We ran HSE on CuFeV4O12 (No. 5) and found that its size of the largest magnetic moment inside any iron atomic sphere is 4.03 μ_B.

We ran HSE on CaAg(SeO4)2 (No. 12) and found that its size of the largest magnetic moment inside any silver atomic sphere is 0.55 μ_B and its size of the largest magnetic moment inside any oxygen atomic sphere is 0.10 μ_B.

When Ca2RhF8 (No. 12) is calculated with HSE, the size of the largest magnetic moment inside any rhodium atomic sphere is 0.59 μ_B.

We ran HSE on Rb2MnO3 (Cmcm) and found that its size of the largest magnetic moment inside any manganese atomic sphere is 2.45 μ_B.

We ran HSE on AgPtSbO6 (No. 163) and found that its size of the largest magnetic moment inside any silver atomic sphere is 0.69 μ_B and its size of the largest magnetic moment inside any oxygen atomic sphere is 0.14 μ_B.

We ran HSE on K2CuUCl8 (No. 10) and found that its size of the largest magnetic moment inside any uranium atomic sphere is 1.09 μ_B.

When BaPdO(AsO4) (C2/c) is calculated with HSE, the size of the largest magnetic moment inside any palladium atomic sphere is 0.37 μ_B.

We ran HSE on Rb2TaBr4F2 (No. 12) and found that its size of the largest magnetic moment inside any tantalum atomic sphere is 0.34 μ_B.

When Ca2CrVO6 (No. 14) is calculated with HSE, the size of the largest magnetic moment inside any chromium atomic sphere is 2.35 μ_B.

We ran HSE on RbCaUBr6 (P-31c) and found that its size of the largest magnetic moment inside any uranium atomic sphere is 2.79 μ_B.

As measured, KAgF3 (Pnma) has an ordered moment of 0.47 μB (orthorhombic distorted perovskite, for Ag, 2 K, powder neutron diffraction). When KAgF3 (No. 62) is calculated with HSE, the size of the largest magnetic moment inside any silver atomic sphere is 0.59 μ_B and the size of the largest magnetic moment inside any fluorine atomic sphere is 0.10 μ_B.

We ran HSE on NaMoSi2O6 (C2/c) and found that its size of the largest magnetic moment inside any molybdenum atomic sphere is 1.72 μ_B.